Relaxed structures from a DFT study of Mo on Ga's site in GaSb (F-43m)

They can include metastable forms and reference structures, such as a clean host or a free molecule. Learned potentials proposed many of the starting structures, and made any amorphous part.

A periodic cell (Ga26MoSb27, charge +3), relaxed in HSE06 with forces of up to 0.12 eV/Å left:
54
Lattice="9.157 0 -9.157 0 9.157 -9.157 9.157 9.157 0" pbc="T T T"
Sb 10.644 10.657 -16.853
Sb 13.728 13.709 -16.785
Sb 16.759 16.767 -16.758
Ga 12.204 9.197 -15.259
Ga 12.211 15.268 -15.254
Sb 10.685 7.627 -13.741
Sb 7.627 10.673 -13.735
Sb 13.737 10.695 -13.738
Sb 10.676 13.708 -13.74
Sb 16.79 13.72 -13.728
Sb 13.73 16.785 -13.727
Ga 6.099 6.107 -12.208
Ga 12.205 6.133 -12.206
Ga 9.15 9.177 -12.214
Ga 15.258 9.196 -12.204
Ga 12.198 12.226 -12.194
Sb 10.68 4.588 -10.684
Sb 7.622 7.613 -10.69
Sb 13.742 7.62 -10.686
Sb 4.591 10.687 -10.695
Sb 10.68 10.656 -10.68
Sb 16.832 10.682 -10.653
Sb 7.63 13.714 -10.681
Sb 13.74 13.712 -10.668
Sb 10.715 16.764 -10.691
Ga 9.152 6.132 -9.155
Ga 6.102 9.184 -9.165
Ga 12.214 9.174 -9.151
Ga 9.158 12.222 -9.157
Mo 9.153 18.22 -9.181
Ga 6.104 3.064 -9.123
Ga 3.079 6.091 -9.11
Sb 7.63 4.583 -7.626
Sb 4.582 7.634 -7.617
Sb 10.69 7.608 -7.625
Sb 7.634 10.661 -7.631
Sb 13.729 10.672 -7.625
Sb 10.679 13.715 -7.626
Ga 6.087 0.021 -6.089
Ga 3.064 3.07 -6.107
Ga 9.132 3.065 -6.104
Ga 0.021 6.098 -6.087
Ga 6.106 6.131 -6.096
Ga 9.167 9.178 -6.101
Ga 6.119 12.229 -6.111
Sb 4.575 4.582 -4.578
Sb 7.627 7.631 -4.57
Sb 10.692 10.68 -4.586
Ga 3.072 0.035 -3.068
Ga 0.029 3.075 -3.06
Ga 6.11 3.079 -3.068
Ga 9.13 6.096 -3.067
Ga 3.054 3.076 -0.027
Ga 6.088 6.098 -0.014

A periodic cell (Ga26MoSb27, charge -3), relaxed in HSE06 with forces of up to 0.16 eV/Å left:
54
Lattice="9.157 0 -9.157 0 9.157 -9.157 9.157 9.157 0" pbc="T T T"
Ga 12.229 12.192 -18.25
Ga 15.337 15.318 -18.241
Sb 16.977 16.964 -17.011
Sb 13.749 13.77 -16.794
Sb 10.834 10.678 -16.615
Ga 18.217 15.314 -15.36
Ga 15.341 18.23 -15.354
Ga 9.21 12.201 -15.228
Ga 15.25 12.232 -15.248
Ga 12.243 15.267 -15.231
Sb 10.658 7.58 -13.75
Sb 7.617 10.673 -13.759
Sb 13.73 10.692 -13.739
Sb 10.686 13.771 -13.718
Sb 16.806 13.757 -13.735
Sb 13.74 16.871 -13.731
Ga 12.184 6.068 -12.195
Ga 9.158 9.15 -12.227
Ga 18.228 12.142 -12.204
Ga 6.113 12.181 -12.193
Ga 12.225 12.232 -12.215
Ga 15.231 15.255 -12.236
Ga 9.228 15.313 -12.14
Ga 12.116 18.231 -12.133
Sb 10.669 4.51 -10.687
Sb 7.628 7.613 -10.686
Sb 13.745 7.593 -10.685
Sb 16.755 10.52 -10.734
Sb 4.548 10.671 -10.69
Sb 10.686 10.686 -10.688
Sb 7.617 13.766 -10.696
Sb 13.738 13.757 -10.655
Sb 10.456 16.962 -10.505
Ga 15.278 12.134 -9.251
Ga 12.105 15.318 -9.254
Ga 9.156 6.059 -9.156
Ga 6.086 9.148 -9.154
Ga 12.228 9.146 -9.161
Ga 9.151 12.236 -9.161
Mo 9.236 0.338 -9.085
Sb 4.56 7.581 -7.654
Sb 7.624 4.51 -7.645
Sb 10.683 7.613 -7.63
Sb 7.623 10.687 -7.627
Sb 13.759 10.679 -7.629
Sb 10.685 13.764 -7.628
Ga 6.116 6.068 -6.13
Ga 9.152 9.147 -6.086
Ga 12.191 12.187 -6.129
Ga 3.119 9.086 -6.033
Sb 4.574 4.55 -4.582
Sb 7.628 7.593 -4.569
Sb 10.689 10.681 -4.561
Ga 6.05 9.136 -3.108

A periodic cell (Ga26MoSb27, charge +3, net moment 2 μB), relaxed in HSE06:
54
Lattice="9.157 0 -9.157 0 9.157 -9.157 9.157 9.157 0" pbc="T T T"
Sb 10.649 10.682 -16.829
Sb 13.725 13.701 -16.791
Sb 16.732 16.734 -16.728
Ga 12.203 9.204 -15.269
Ga 12.21 15.261 -15.26
Sb 10.685 7.638 -13.74
Sb 7.623 10.684 -13.73
Sb 13.733 10.69 -13.737
Sb 10.68 13.702 -13.747
Sb 16.793 13.709 -13.723
Sb 13.736 16.77 -13.734
Ga 6.106 6.103 -12.206
Ga 12.212 6.143 -12.213
Ga 9.145 9.183 -12.212
Ga 15.262 9.201 -12.206
Ga 12.2 12.227 -12.197
Sb 10.688 4.596 -10.689
Sb 7.623 7.612 -10.689
Sb 13.74 7.632 -10.685
Sb 4.589 10.686 -10.692
Sb 10.679 10.657 -10.679
Sb 16.804 10.707 -10.659
Sb 7.635 13.717 -10.683
Sb 13.744 13.707 -10.676
Sb 10.75 16.735 -10.731
Ga 9.156 6.134 -9.157
Ga 6.103 9.184 -9.167
Ga 9.158 12.225 -9.155
Mo 9.14 18.192 -9.173
Ga 6.103 3.072 -9.115
Ga 3.086 6.085 -9.118
Ga 12.211 9.18 -9.145
Sb 7.627 4.595 -7.622
Sb 4.578 7.637 -7.624
Sb 10.69 7.607 -7.624
Sb 7.637 10.657 -7.632
Sb 13.725 10.681 -7.62
Sb 10.682 13.717 -7.627
Ga 6.078 0.033 -6.077
Ga 3.056 3.072 -6.097
Ga 9.13 3.066 -6.112
Ga 0.03 6.087 -6.073
Ga 6.105 6.143 -6.097
Ga 9.169 9.18 -6.099
Ga 6.118 12.227 -6.111
Sb 4.577 4.587 -4.58
Sb 7.633 7.632 -4.568
Sb 10.691 10.681 -4.582
Ga 3.082 0.033 -3.076
Ga 0.035 3.069 -3.05
Ga 6.102 3.081 -3.058
Ga 9.14 6.09 -3.077
Ga 3.047 3.069 -0.033
Ga 6.076 6.088 -0.025

A periodic cell (Ga26MoSb27, charge -1, net moment 2 μB), relaxed in HSE06:
54
Lattice="9.157 0 -9.157 0 9.157 -9.157 9.157 9.157 0" pbc="T T T"
Ga 15.29 15.281 -18.291
Sb 16.897 16.823 -16.884
Sb 13.739 13.754 -16.794
Sb 10.76 10.68 -16.679
Ga 15.262 12.221 -15.264
Ga 15.314 18.26 -15.314
Ga 9.177 12.211 -15.232
Ga 12.224 15.269 -15.247
Sb 10.688 7.62 -13.729
Sb 7.621 10.675 -13.748
Sb 13.73 10.704 -13.738
Sb 10.68 13.76 -13.723
Sb 16.794 13.754 -13.742
Sb 13.738 16.83 -13.734
Ga 12.203 6.088 -12.192
Ga 9.157 9.157 -12.215
Ga 6.099 12.189 -12.209
Ga 12.209 12.223 -12.204
Ga 9.162 15.278 -12.189
Ga 15.249 15.265 -12.219
Ga 12.155 18.257 -12.159
Sb 16.729 10.645 -10.775
Sb 10.682 4.547 -10.673
Sb 7.632 7.625 -10.683
Sb 13.74 7.623 -10.682
Sb 4.56 10.673 -10.689
Sb 10.681 10.688 -10.682
Sb 7.615 13.739 -10.695
Sb 13.736 13.748 -10.669
Sb 10.565 16.827 -10.589
Ga 9.158 6.087 -9.155
Ga 6.097 9.154 -9.159
Ga 12.216 9.156 -9.156
Ga 9.154 12.225 -9.159
Ga 15.263 12.179 -9.185
Ga 12.176 15.283 -9.179
Mo 9.164 0.18 -9.144
Ga 3.065 12.19 -9.124
Sb 7.634 4.546 -7.638
Sb 4.575 7.619 -7.634
Sb 10.682 7.628 -7.63
Sb 7.628 10.687 -7.635
Sb 13.751 10.675 -7.626
Sb 10.694 13.736 -7.624
Ga 6.113 6.087 -6.119
Ga 3.099 9.14 -6.058
Ga 9.154 9.157 -6.098
Ga 12.213 12.192 -6.105
Ga 9.154 15.276 -6.125
Sb 4.577 4.573 -4.579
Sb 7.622 7.622 -4.582
Sb 10.691 10.675 -4.567
Ga 6.054 9.147 -3.103
Ga 9.144 12.2 -3.068

A periodic cell (Ga26MoSb27, charge -2, net moment 3 μB), relaxed in HSE06:
54
Lattice="9.157 0 -9.157 0 9.157 -9.157 9.157 9.157 0" pbc="T T T"
Ga 12.233 12.229 -18.268
Sb 16.96 16.758 -16.931
Sb 13.74 13.774 -16.773
Sb 10.727 10.754 -16.726
Ga 15.375 18.217 -15.365
Ga 12.209 9.203 -15.258
Ga 9.196 12.238 -15.227
Ga 15.252 12.224 -15.246
Ga 12.251 15.299 -15.22
Sb 10.691 7.634 -13.752
Sb 7.628 10.679 -13.768
Sb 13.74 10.683 -13.73
Sb 10.7 13.776 -13.727
Sb 16.777 13.781 -13.739
Sb 13.739 16.912 -13.73
Ga 12.21 6.122 -12.188
Ga 9.162 9.165 -12.224
Ga 15.273 9.201 -12.198
Ga 6.096 12.173 -12.213
Ga 12.225 12.225 -12.216
Ga 18.286 12.249 -12.235
Ga 9.183 15.257 -12.176
Ga 15.229 15.302 -12.238
Ga 12.099 18.219 -12.099
Sb 10.688 4.573 -10.674
Sb 7.628 7.642 -10.684
Sb 13.773 7.634 -10.672
Sb 4.54 10.677 -10.685
Sb 10.693 10.693 -10.683
Sb 16.748 10.767 -10.74
Sb 7.611 13.727 -10.699
Sb 13.732 13.779 -10.687
Sb 10.524 16.761 -10.523
Mo 9.153 0.161 -9.157
Ga 9.163 6.109 -9.15
Ga 6.087 9.165 -9.151
Ga 12.235 9.164 -9.152
Ga 9.16 12.228 -9.153
Ga 15.244 12.238 -9.189
Ga 12.18 15.264 -9.171
Ga 6.144 15.261 -9.121
Sb 7.636 4.573 -7.627
Sb 4.555 7.634 -7.625
Sb 10.695 7.642 -7.617
Sb 7.628 10.693 -7.622
Sb 13.78 10.679 -7.623
Sb 10.711 13.722 -7.604
Ga 3.072 3.016 -6.087
Ga 6.119 6.121 -6.107
Ga 9.159 9.165 -6.079
Ga 9.15 15.258 -6.123
Sb 4.583 4.589 -4.571
Sb 7.636 7.633 -4.545
Sb 10.689 10.683 -4.537

A periodic cell (Ga26MoSb27, net moment 1 μB), relaxed in HSE06:
54
Lattice="9.157 0 -9.157 0 9.157 -9.157 9.157 9.157 0" pbc="T T T"
Sb 10.632 10.654 -16.819
Sb 13.714 13.718 -16.792
Sb 16.747 16.77 -16.752
Ga 12.209 9.183 -15.263
Sb 10.693 7.641 -13.737
Sb 7.634 10.695 -13.722
Sb 13.735 10.705 -13.733
Sb 10.673 13.726 -13.74
Sb 16.798 13.728 -13.729
Sb 13.735 16.792 -13.736
Ga 6.11 6.102 -12.207
Ga 12.218 6.116 -12.207
Ga 9.162 9.156 -12.21
Ga 15.265 9.182 -12.206
Ga 12.207 12.217 -12.202
Sb 10.691 4.591 -10.684
Sb 7.635 7.635 -10.684
Sb 13.743 7.643 -10.683
Sb 4.583 10.692 -10.671
Sb 10.683 10.687 -10.682
Sb 16.838 10.663 -10.657
Sb 7.63 13.74 -10.676
Sb 13.754 13.722 -10.675
Sb 10.714 16.785 -10.712
Ga 6.13 3.041 -9.159
Ga 12.184 3.037 -9.152
Ga 3.069 6.101 -9.161
Ga 9.157 6.102 -9.155
Ga 15.241 6.091 -9.152
Ga 6.106 9.152 -9.155
Ga 12.207 9.153 -9.156
Ga 9.158 12.209 -9.155
Mo 9.144 18.209 -9.159
Sb 7.625 4.589 -7.626
Sb 4.572 7.642 -7.627
Sb 10.679 7.634 -7.629
Sb 7.631 10.685 -7.63
Sb 13.732 10.691 -7.643
Sb 10.688 13.739 -7.637
Ga 6.089 0.039 -6.088
Ga 3.059 3.061 -6.11
Ga 9.15 3.053 -6.112
Ga 0.016 6.098 -6.092
Ga 6.101 6.115 -6.103
Ga 12.202 6.101 -6.104
Ga 9.153 9.154 -6.1
Ga 6.109 12.215 -6.108
Sb 4.579 4.587 -4.577
Sb 7.624 7.638 -4.572
Sb 10.683 10.693 -4.592
Ga 3.069 0.038 -3.066
Ga 9.151 6.099 -3.061
Ga 0.016 3.056 -3.048
Ga 6.103 3.061 -3.044

A periodic cell (Ga26MoSb27, charge +1, net moment 2 μB), relaxed in DD-RSH-CAM with forces of up to 0.11 eV/Å left:
54
Lattice="9.157 0 -9.157 0 9.157 -9.157 9.157 9.157 0" pbc="T T T"
Sb 10.618 10.652 -16.862
Sb 13.716 13.715 -16.788
Sb 16.72 16.746 -16.718
Ga 12.198 9.19 -15.274
Sb 10.682 13.717 -13.753
Sb 10.695 7.654 -13.735
Sb 7.643 10.694 -13.717
Sb 13.733 10.706 -13.737
Sb 16.788 13.72 -13.719
Sb 13.734 16.78 -13.736
Ga 6.113 6.107 -12.199
Ga 9.161 9.153 -12.201
Ga 15.267 9.188 -12.201
Ga 12.201 12.209 -12.201
Sb 10.688 4.601 -10.686
Sb 7.635 7.635 -10.68
Sb 13.736 7.652 -10.691
Sb 4.602 10.694 -10.674
Sb 10.682 10.686 -10.681
Sb 7.643 13.741 -10.674
Sb 13.75 13.72 -10.682
Sb 10.758 16.748 -10.742
Sb 16.836 10.676 -10.625
Ga 9.158 6.109 -9.155
Ga 6.115 9.153 -9.152
Ga 12.201 9.152 -9.16
Ga 9.158 12.202 -9.155
Mo 9.139 18.146 -9.173
Ga 6.109 3.06 -9.117
Ga 3.089 6.09 -9.117
Sb 7.629 4.601 -7.622
Sb 10.68 7.635 -7.633
Sb 4.583 7.654 -7.617
Sb 7.634 10.686 -7.63
Sb 13.712 10.691 -7.637
Sb 10.674 13.738 -7.636
Ga 6.075 0.066 -6.072
Ga 9.136 3.048 -6.12
Ga 3.048 3.07 -6.103
Ga 0.03 6.092 -6.068
Ga 6.101 6.119 -6.09
Ga 12.201 6.104 -6.113
Ga 9.154 9.152 -6.109
Ga 6.113 12.209 -6.111
Sb 4.58 4.584 -4.577
Sb 7.624 7.652 -4.572
Sb 10.673 10.691 -4.595
Ga 3.085 0.066 -3.08
Ga 3.062 6.118 -3.06
Ga 9.138 6.091 -3.083
Ga 0.03 3.058 -3.041
Ga 6.114 3.072 -3.048
Ga 3.041 3.05 -0.03
Ga 6.071 6.088 -0.027

A periodic cell (Ga26MoSb27, charge -2, net moment 1 μB), relaxed in DD-RSH-CAM with forces of up to 0.17 eV/Å left:
54
Lattice="9.157 0 -9.157 0 9.157 -9.157 9.157 9.157 0" pbc="T T T"
Ga 12.218 12.206 -18.263
Ga 15.313 15.298 -18.263
Sb 16.917 16.886 -16.92
Sb 13.746 13.766 -16.792
Sb 10.75 10.677 -16.708
Ga 15.262 12.235 -15.252
Ga 18.267 15.301 -15.309
Ga 15.325 18.263 -15.321
Ga 12.244 9.157 -15.224
Ga 9.202 12.211 -15.246
Ga 12.236 15.276 -15.236
Sb 7.625 10.69 -13.752
Sb 10.679 7.62 -13.746
Sb 13.736 10.707 -13.733
Sb 10.683 13.767 -13.725
Sb 16.804 13.764 -13.733
Sb 13.74 16.862 -13.73
Ga 12.199 6.107 -12.189
Ga 9.161 9.165 -12.221
Ga 15.234 9.168 -12.236
Ga 6.112 12.2 -12.197
Ga 12.219 12.235 -12.206
Ga 18.266 12.192 -12.199
Ga 9.206 15.294 -12.162
Ga 15.242 15.274 -12.223
Ga 12.148 18.263 -12.145
Sb 10.683 4.554 -10.678
Sb 7.631 7.636 -10.682
Sb 13.757 7.622 -10.676
Sb 16.763 10.619 -10.715
Sb 4.558 10.689 -10.684
Sb 10.69 10.693 -10.679
Sb 7.626 13.759 -10.687
Sb 13.735 13.763 -10.659
Sb 10.544 16.884 -10.559
Ga 9.161 6.093 -9.152
Ga 6.092 9.164 -9.152
Ga 12.232 9.161 -9.152
Ga 9.161 12.235 -9.152
Ga 15.275 12.187 -9.205
Ga 12.155 15.304 -9.201
Mo 9.186 0.195 -9.129
Sb 7.634 4.554 -7.631
Sb 4.566 7.621 -7.633
Sb 10.688 7.636 -7.622
Sb 7.634 10.693 -7.623
Sb 13.76 10.693 -7.621
Sb 10.694 13.757 -7.617
Ga 3.056 3.048 -6.102
Ga 6.122 6.107 -6.114
Ga 9.161 9.163 -6.079
Sb 4.584 4.588 -4.571
Sb 7.636 7.622 -4.557
Sb 10.693 10.695 -4.553

A periodic cell (Ga26MoSb27, charge +3), relaxed in DD-RSH-CAM:
54
Lattice="9.157 0 -9.157 0 9.157 -9.157 9.157 9.157 0" pbc="T T T"
Sb 10.634 10.65 -16.862
Sb 13.724 13.706 -16.781
Sb 16.76 16.774 -16.76
Ga 12.203 9.203 -15.263
Sb 10.683 7.631 -13.743
Sb 7.627 10.675 -13.734
Sb 13.736 10.702 -13.738
Sb 10.679 13.704 -13.742
Sb 16.784 13.719 -13.725
Sb 13.727 16.775 -13.724
Ga 6.1 6.106 -12.204
Ga 12.207 6.138 -12.209
Ga 9.147 9.176 -12.213
Ga 15.26 9.201 -12.203
Ga 12.196 12.226 -12.191
Sb 10.683 4.593 -10.686
Sb 7.622 7.611 -10.688
Sb 13.743 7.623 -10.684
Sb 10.679 10.65 -10.679
Sb 4.591 10.691 -10.692
Sb 7.631 13.715 -10.678
Sb 13.743 13.707 -10.672
Sb 10.725 16.755 -10.697
Sb 16.838 10.68 -10.645
Ga 12.205 3.074 -9.181
Ga 9.152 6.133 -9.155
Ga 15.241 6.096 -9.165
Ga 6.104 9.186 -9.168
Ga 9.16 12.22 -9.158
Mo 9.156 18.206 -9.189
Ga 6.108 3.064 -9.119
Ga 3.089 6.083 -9.106
Ga 12.213 9.172 -9.149
Sb 7.628 4.591 -7.621
Sb 4.584 7.641 -7.619
Sb 10.689 7.606 -7.624
Sb 7.637 10.659 -7.634
Sb 13.729 10.672 -7.625
Sb 10.676 13.715 -7.627
Ga 6.083 0.019 -6.083
Ga 3.065 3.072 -6.108
Ga 9.133 3.061 -6.111
Ga 0.016 6.098 -6.085
Ga 6.103 6.137 -6.093
Ga 12.208 6.109 -6.098
Ga 9.169 9.18 -6.103
Ga 6.121 12.229 -6.113
Sb 4.574 4.584 -4.578
Sb 7.629 7.636 -4.571
Sb 10.691 10.684 -4.587
Ga 3.077 0.042 -3.073
Ga 0.027 3.075 -3.057
Ga 6.11 3.081 -3.068
Ga 9.128 6.089 -3.074

A periodic cell (Ga26MoSb27, charge -3), relaxed in DD-RSH-CAM:
54
Lattice="9.157 0 -9.157 0 9.157 -9.157 9.157 9.157 0" pbc="T T T"
Ga 12.233 12.195 -18.252
Ga 15.339 15.321 -18.243
Sb 16.975 16.971 -17.007
Sb 13.755 13.777 -16.793
Sb 10.847 10.683 -16.601
Ga 18.215 15.314 -15.363
Ga 15.338 18.231 -15.35
Ga 15.253 12.23 -15.253
Ga 9.208 12.205 -15.223
Ga 12.24 15.27 -15.233
Sb 7.616 10.671 -13.757
Sb 10.656 7.575 -13.75
Sb 13.729 10.697 -13.739
Sb 10.687 13.777 -13.712
Sb 16.802 13.76 -13.739
Sb 13.741 16.866 -13.731
Ga 12.18 6.064 -12.193
Ga 9.16 9.149 -12.227
Ga 18.225 12.141 -12.208
Ga 6.107 12.18 -12.198
Ga 12.221 12.23 -12.211
Ga 15.233 15.258 -12.233
Ga 9.226 15.316 -12.137
Ga 12.12 18.231 -12.138
Sb 10.663 4.504 -10.685
Sb 7.63 7.617 -10.684
Sb 13.743 7.591 -10.687
Sb 16.754 10.514 -10.736
Sb 4.548 10.669 -10.69
Sb 10.683 10.684 -10.685
Sb 7.612 13.761 -10.701
Sb 13.735 13.759 -10.658
Sb 10.46 16.969 -10.507
Ga 15.276 12.132 -9.254
Ga 12.103 15.318 -9.256
Ga 9.156 6.061 -9.157
Ga 6.085 9.148 -9.153
Ga 12.228 9.146 -9.162
Ga 9.151 12.238 -9.161
Mo 9.241 0.341 -9.079
Sb 7.627 4.505 -7.651
Sb 4.561 7.576 -7.657
Sb 10.68 7.617 -7.632
Sb 7.626 10.684 -7.63
Sb 13.757 10.678 -7.629
Sb 10.689 13.76 -7.624
Ga 6.118 6.064 -6.135
Ga 9.151 9.147 -6.084
Ga 12.196 12.188 -6.125
Ga 3.126 9.077 -6.027
Sb 4.573 4.557 -4.583
Sb 7.625 7.59 -4.572
Sb 10.69 10.681 -4.563
Ga 6.045 9.134 -3.113

A periodic cell (Ga26MoSb27, charge +3, net moment 2 μB), relaxed in DD-RSH-CAM with forces of up to 0.12 eV/Å left:
54
Lattice="9.157 0 -9.157 0 9.157 -9.157 9.157 9.157 0" pbc="T T T"
Sb 10.648 10.685 -16.831
Sb 13.728 13.702 -16.785
Sb 16.725 16.728 -16.72
Ga 12.206 9.207 -15.266
Sb 10.688 7.64 -13.739
Sb 7.624 10.686 -13.729
Sb 13.734 10.7 -13.736
Sb 10.686 13.704 -13.745
Sb 16.787 13.711 -13.724
Sb 13.736 16.765 -13.734
Ga 6.106 6.105 -12.206
Ga 12.214 6.142 -12.215
Ga 9.144 9.181 -12.213
Ga 15.26 9.203 -12.208
Ga 12.196 12.224 -12.193
Sb 10.689 4.599 -10.69
Sb 7.624 7.612 -10.688
Sb 13.739 7.633 -10.687
Sb 4.591 10.688 -10.692
Sb 10.678 10.652 -10.678
Sb 16.803 10.713 -10.66
Sb 7.635 13.713 -10.683
Sb 13.743 13.709 -10.682
Sb 10.759 16.729 -10.736
Ga 9.155 6.133 -9.157
Ga 6.102 9.182 -9.168
Ga 9.158 12.22 -9.155
Mo 9.138 18.183 -9.175
Ga 6.098 3.077 -9.113
Ga 3.09 6.082 -9.113
Ga 12.211 9.177 -9.144
Sb 7.626 4.598 -7.62
Sb 4.579 7.64 -7.621
Sb 10.689 7.606 -7.625
Sb 7.638 10.652 -7.634
Sb 13.722 10.682 -7.62
Sb 10.681 13.713 -7.628
Ga 6.073 0.036 -6.073
Ga 3.057 3.073 -6.096
Ga 9.13 3.07 -6.108
Ga 0.035 6.084 -6.069
Ga 6.103 6.142 -6.095
Ga 12.21 6.105 -6.104
Ga 9.17 9.177 -6.099
Ga 6.123 12.225 -6.115
Sb 4.576 4.586 -4.58
Sb 7.631 7.634 -4.569
Sb 10.691 10.681 -4.585
Ga 3.086 0.037 -3.08
Ga 0.037 3.074 -3.055
Ga 6.101 3.082 -3.06
Ga 9.137 6.087 -3.079
Ga 3.051 3.074 -0.034
Ga 6.074 6.085 -0.028

A periodic cell (Ga26MoSb27, charge -1, net moment 2 μB), relaxed in DD-RSH-CAM with forces of up to 0.13 eV/Å left:
54
Lattice="9.157 0 -9.157 0 9.157 -9.157 9.157 9.157 0" pbc="T T T"
Ga 15.292 15.282 -18.289
Sb 16.911 16.827 -16.9
Sb 13.736 13.755 -16.795
Sb 10.765 10.677 -16.674
Ga 15.263 12.223 -15.266
Ga 15.322 18.253 -15.322
Ga 9.176 12.208 -15.233
Ga 12.226 15.272 -15.246
Sb 7.618 10.673 -13.75
Sb 10.686 7.619 -13.728
Sb 13.73 10.709 -13.739
Sb 10.68 13.762 -13.724
Sb 16.795 13.754 -13.74
Sb 13.739 16.838 -13.734
Ga 12.202 6.087 -12.19
Ga 9.155 9.158 -12.216
Ga 6.099 12.188 -12.209
Ga 12.208 12.224 -12.203
Ga 9.164 15.279 -12.187
Ga 15.247 15.268 -12.221
Ga 12.146 18.25 -12.152
Sb 16.726 10.638 -10.778
Sb 10.681 4.545 -10.672
Sb 7.633 7.625 -10.684
Sb 13.74 7.622 -10.679
Sb 4.557 10.67 -10.693
Sb 10.681 10.688 -10.681
Sb 7.614 13.74 -10.696
Sb 13.738 13.748 -10.668
Sb 10.551 16.832 -10.574
Ga 9.158 6.087 -9.155
Ga 6.096 9.154 -9.161
Ga 12.216 9.157 -9.155
Ga 9.153 12.226 -9.159
Ga 15.266 12.175 -9.186
Ga 12.174 15.284 -9.18
Mo 9.166 0.199 -9.143
Ga 3.063 12.186 -9.125
Sb 7.635 4.544 -7.639
Sb 4.576 7.617 -7.636
Sb 10.682 7.627 -7.629
Sb 7.629 10.686 -7.635
Sb 13.753 10.673 -7.623
Sb 10.694 13.737 -7.623
Ga 6.114 6.086 -6.121
Ga 3.102 9.135 -6.055
Ga 9.156 9.158 -6.098
Ga 12.213 12.192 -6.105
Ga 9.151 15.278 -6.127
Sb 4.577 4.574 -4.579
Sb 7.624 7.621 -4.583
Sb 10.694 10.673 -4.565
Ga 6.05 9.144 -3.106
Ga 9.143 12.196 -3.066

A periodic cell (Ga26MoSb27, charge -1, net moment 4 μB), relaxed in DD-RSH-CAM with forces of up to 0.13 eV/Å left:
54
Lattice="9.157 0 -9.157 0 9.157 -9.157 9.157 9.157 0" pbc="T T T"
Ga 12.219 12.216 -18.266
Ga 15.271 15.261 -18.301
Sb 13.739 13.756 -16.785
Sb 16.827 16.737 -16.807
Sb 10.736 10.723 -16.72
Ga 6.15 9.148 -15.3
Ga 15.255 12.217 -15.255
Ga 12.221 9.18 -15.246
Ga 9.199 12.224 -15.241
Ga 12.222 15.272 -15.249
Sb 10.694 7.625 -13.741
Sb 7.641 10.686 -13.743
Sb 13.734 10.688 -13.736
Sb 10.688 13.757 -13.728
Sb 16.784 13.755 -13.739
Sb 13.736 16.837 -13.734
Ga 12.202 6.091 -12.194
Ga 9.163 9.148 -12.214
Ga 15.249 9.18 -12.224
Ga 6.101 12.188 -12.206
Ga 12.217 12.217 -12.213
Ga 18.278 12.225 -12.227
Ga 9.162 15.258 -12.206
Ga 15.25 15.271 -12.219
Ga 12.165 18.306 -12.169
Sb 16.733 10.725 -10.754
Sb 10.684 4.548 -10.68
Sb 7.633 7.625 -10.68
Sb 13.749 7.627 -10.69
Sb 4.562 10.682 -10.67
Sb 10.687 10.686 -10.686
Sb 7.622 13.736 -10.689
Sb 13.733 13.755 -10.682
Sb 10.65 16.74 -10.654
Mo 9.154 0.074 -9.157
Ga 9.158 6.079 -9.156
Ga 6.096 9.146 -9.152
Ga 12.217 9.146 -9.162
Ga 9.155 12.215 -9.158
Ga 15.255 12.215 -9.199
Ga 12.202 15.257 -9.163
Sb 7.632 4.548 -7.631
Sb 4.566 7.625 -7.622
Sb 10.681 7.625 -7.633
Sb 7.624 10.685 -7.629
Sb 13.753 10.68 -7.645
Sb 10.691 13.73 -7.624
Ga 6.114 6.091 -6.117
Ga 9.149 9.148 -6.099
Ga 12.215 12.185 -6.106
Ga 9.157 15.252 -6.101
Sb 4.577 4.569 -4.579
Sb 7.619 7.626 -4.571
Sb 10.672 10.683 -4.57

A periodic cell (Ga26MoSb27, charge -2, net moment 3 μB), relaxed in DD-RSH-CAM:
54
Lattice="9.157 0 -9.157 0 9.157 -9.157 9.157 9.157 0" pbc="T T T"
Ga 12.235 12.228 -18.27
Sb 16.974 16.752 -16.943
Sb 13.738 13.777 -16.771
Sb 10.732 10.759 -16.72
Ga 15.385 18.21 -15.376
Ga 12.21 9.198 -15.258
Ga 9.194 12.239 -15.225
Ga 15.253 12.225 -15.248
Ga 12.255 15.306 -15.216
Sb 10.689 7.632 -13.751
Sb 7.624 10.676 -13.772
Sb 13.74 10.682 -13.73
Sb 10.703 13.779 -13.729
Sb 16.774 13.784 -13.737
Sb 13.739 16.928 -13.729
Ga 12.21 6.123 -12.188
Ga 9.16 9.166 -12.224
Ga 15.272 9.196 -12.199
Ga 6.094 12.17 -12.215
Ga 12.224 12.225 -12.215
Ga 18.288 12.25 -12.238
Ga 9.182 15.254 -12.176
Ga 15.225 15.309 -12.242
Ga 12.088 18.211 -12.089
Sb 10.689 4.572 -10.674
Sb 7.628 7.641 -10.685
Sb 13.773 7.632 -10.669
Sb 4.536 10.673 -10.688
Sb 10.692 10.693 -10.682
Sb 16.742 10.773 -10.746
Sb 7.609 13.724 -10.701
Sb 13.734 13.782 -10.689
Sb 10.511 16.755 -10.509
Mo 9.153 0.182 -9.157
Ga 9.163 6.108 -9.15
Ga 6.087 9.165 -9.154
Ga 12.235 9.165 -9.15
Ga 9.16 12.229 -9.153
Ga 15.242 12.238 -9.187
Ga 12.18 15.262 -9.169
Ga 6.145 15.258 -9.121
Sb 7.636 4.572 -7.627
Sb 4.557 7.632 -7.627
Sb 10.695 7.641 -7.617
Sb 7.629 10.693 -7.623
Sb 13.784 10.676 -7.619
Sb 10.713 13.719 -7.602
Ga 3.075 3.013 -6.085
Ga 6.12 6.122 -6.107
Ga 9.161 9.166 -6.079
Ga 9.152 15.255 -6.123
Sb 4.583 4.59 -4.571
Sb 7.639 7.632 -4.545
Sb 10.693 10.68 -4.533
